Calculated properties

Q: What does DFT-LDA give for LiAuSb (F-43m) (+1.5% uniaxial strain along [110])?
A: The V/N is 20.5 Å3/atom.

Task: estimate the GGA-PBEsol result for HfPtSi (F-43m).
Answer: V/N 18.3 Å3/atom
Experimentally, HfPtSi (Pnma) has a volume of 15.91 Å³/atom (diffraction).

Q: What does PET-OMat-S (machine-learned potential) give for RuCoNi2Si8 (Cmmm)?
A: The incompressibility is 160 GPa.

Task: estimate the WC result for tetragonal BaO2 (uniaxial strain ε = +2% along [100]).
Answer: calculated electronic band gap 1.98 eV

Task: estimate the GGA-PBEsol result for Ge5Sn (I-4m2) (uniaxial strain ε = +0.75% along [001]).
Answer: average Poisson strain -0.218 %

Q: What does MACE-MPA-0 (machine-learned potential) give for Ti3MoRuCo (P4mm) (+1% (001) biaxial strain, out-of-plane dimension fixed)?
A: The strain energy per atom is 3.769 meV atom⁻¹ and the average of the two in-plane principal stresses (tension taken as positive) is 4.052 GPa.

Q: What does HSE06 hybrid DFT give for a two-dimensional crystal of ScSbSe2Te (+0.5% in-plane biaxial strain)?
A: The calculated direct gap E_g,dir is 1.125 eV.

Q: What does HSE06@PBE give for a sheet of WMoS4?
A: The E_vac − E_VBM is 6.02 eV.

Q: What does HSE06 hybrid DFT give for antiperovskite Co3InN?
A: The net magnetic moment μ is 0.64 μ_B/atom.

Task: estimate the DFT-LDA result for Ga2In2AsSb3 (Pm).
Answer: formation energy -0.14 eV atom⁻¹

Task: estimate the GGA-PBEsol result for NiPdGe2 (Pmn2_1).
Answer: V/N 14.6 Å3/atom

Task: estimate the GGA-PBEsol result for simple cubic Sb (initial space group: Pm-3m).
Answer: V/N 28.9 Å3/atom
Experimentally, it has a volume of 31.55 Å³/atom (diffraction).